Calculations on Th3P4-type Nd₃Te₄ with DFT (LDA) (remark: 4f levels left out) yield a theoretical band gap of 0.0 eV.

In experiments on SnP2S6 (R3), the band gap is 2.3 eV (layered rhombohedral R3, single crystal, UV-Vis-NIR transmission). Calculations on SnP₂S₆ (space group R3, rhombohedral) (geometry optimized at the r²SCAN+rVV10 level) with DD-RSH-CAM with spin-orbit coupling yield a theoretical band gap of 2.6 eV.

In experiments on HgCl2 (Pnma), the band gap is 4.4 eV. Calculations on HgCl2 (space group Pnma) with vdW-DF3-opt2 yield a theoretical band gap of 2.6 eV.

Experimentally, BaF2 (Fm-3m) has a band gap of 10.6 eV. Calculations on cubic barium difluoride with DFT (r2SCAN) yield a theoretical band gap of 7.4 eV.

Experiment gives Sb2Te2Se (R-3m) a band gap of 0.34 eV (296 K, optical transmission). With HSEsol, we obtain for tetradymite-type Sb₂Te₂Se (space group R3̄m, rhombohedral) a theoretical band gap of 0.2 eV.

Experimentally, AgAlTe2 (I-42d) has a band gap of 2.35 eV. With r²SCANh, we obtain for chalcopyrite silver aluminum ditelluride (geometry optimized at the r²SCAN+rVV10 level) a theoretical band gap of 2.3 eV.

Experimentally, RuGe (P213) has a band gap of 0.15 eV (B20 cubic, ceramic, electrical resistivity). With SCAN, we obtain for B20 RuGe (space group P2₁3, cubic) a theoretical band gap of 0.2 eV.

As measured, Ba5Nb4O15 (P-3m1) has a band gap of 3.85 eV (layered perovskite). Calculations on hexagonal perovskite Ba₅Nb₄O₁₅ (with r2SCAN cell and atomic positions) with hybrid DFT (HSE06) yield a theoretical band gap of 4.2 eV.

With HSE06+D3, we obtain for CsNbB₂O₆ (space group Pmn2₁, orthorhombic) a theoretical band gap of 4.9 eV.

Calculations on H3PO4 (space group P21/c) with BEEF-vdW yield a theoretical band gap of 5.8 eV.

Experiment gives Cs2HgSn3Se8 (P212121) a band gap of 1.96 eV (orthorhombic). With HLE17, we obtain for Cs₂HgSn₃Se₈ (space group P2₁2₁2₁, orthorhombic) (geometry optimized at the r²SCAN+rVV10 level) a theoretical band gap of 1.4 eV.

With BEEF-vdW, we obtain for Cr2(SO4)3 (space group R-3) a theoretical band gap of 1.9 eV.

In the lab, SrSe (Fm-3m) shows a band gap of 3.81 eV (single crystal, optical spectra). With G0W0@r²SCAN, plus r²SCAN's shift by spin-orbit coupling, we obtain for rock-salt SrSe (space group Fm-3m) (on the r2SCAN+rVV10 structure) a theoretical band gap of 3.9 eV.

When MnBr2 (P-3m1) is measured, the band gap is 5.1 eV (film, 2 layers, 1.7 K, scanning tunnelling spectroscopy). With rVV10, we obtain for manganous bromide (MnBr₂) (space group P3̄m1, trigonal) a theoretical band gap of 1.8 eV.

Measurements on Tl3AsSe3 (R3m) find a band gap of 1.3 eV. With DD-r²SCANH with spin-orbit coupling, we obtain for Tl3AsSe3 (space group R3m) (on the r2SCAN+rVV10 structure) a theoretical band gap of 1.1 eV.

In experiments on Ru2Si3 (Pbcn), the band gap is 0.7 eV (low-temperature, thermal gap, approximate). Calculations on diruthenium trisilicide (Ru₂Si₃) (space group Pbcn, orthorhombic) with vdW-DF3-opt2 yield a theoretical band gap of 0.5 eV.

Calculations on orthorhombic barium dibromide with B3LYP yield a theoretical band gap of 5.9 eV.

As measured, Tl3TaS4 (I-43m) has an optical gap of 2.6 eV (optical transmittance edge). With G0W0@r²SCAN, plus r²SCAN's shift by spin-orbit coupling, we obtain for Tl₃TaS₄ (space group I4̄3m, cubic) (geometry optimized at the r²SCAN+rVV10 level) a theoretical band gap of 3.1 eV.

With PBE0, we obtain for Na₃MoO₄Cl (space group P4/nmm, tetragonal) a theoretical band gap of 6.8 eV.

Experiment gives Sr2TiO4 (I4/mmm) a band gap of 3.33 eV (Ruddlesden-Popper n=1 layered perovskite, tetragonal, powder, UV-Vis diffuse reflectance). With r²SCAN+rVV10, we obtain for Ruddlesden-Popper distrontium titanate (space group I4/mmm, tetragonal) a theoretical band gap of 2.4 eV.

With G0W0@r²SCAN, we obtain for Ba₆BiB₃S₁₂ (space group P2₁/c, monoclinic) (geometry optimized at the r²SCAN+rVV10 level) a theoretical band gap of 4.0 eV.

Measurements on MgMoO4 (C2/m) find a band gap of 4.97 eV (single crystal, optical absorption edge). With B3LYP, we obtain for wolframite-type magnesium molybdate (space group P2/c, monoclinic) a theoretical band gap of 4.3 eV.

Experimentally, CdIn2Te4 (I-4) has a band gap of 1.15 eV (indirect). Calculations on defect chalcopyrite CdIn2Te4 (space group I-4) (on the r2SCAN+rVV10 structure) with an optimally tuned hybrid with spin-orbit coupling yield a theoretical band gap of 1.6 eV.

Measurements on AgGaS2 (I-42d) find a band gap of 2.55 eV (chalcopyrite). With hybrid DFT (HSE06), we obtain for chalcopyrite silver gallium disulfide (space group I4̄2d, tetragonal) (with r2SCAN cell and atomic positions) a theoretical band gap of 2.2 eV.